Simulation summary

Task: estimate the SevenNet-l3i5 (machine-learned potential) result for tetragonal Cs4CuKO2S (P4/mmm).
Answer: K0 21 GPa

Q: What does GGA-PBEsol give for rhombohedral Ag2AlCl6Na (R3) (biaxial ε∥ = +0.8%, (10-10) plane) (remark: doubtful)?
A: The hole conductivity effective mass (directional harmonic mean) is 4.195 m_e.

Task: estimate the HSE result for FeBr3 (R-3) (remark: not the ground state).
Answer: max. atomic spin moment ms 4.098 μ_B
In experiments on it, the ordered moment is 4.9 μB (single crystal, for Fe, 4.8 K, single-crystal neutron diffraction).

Q: What does r²SCAN give for tetragonal Ni5PTl (P4/mmm)?
A: The DOS within ~0.2 eV of EF is 0.234 states/eV per atom, the shear modulus (VRH average) is 73.72 GPa, the Hill-averaged Young's modulus is 194.9 GPa, the elastic stiffness c11 is 269.1 GPa, the elastic stiffness c12 is 162.7 GPa and the elastic stiffness c13 is 126.0 GPa.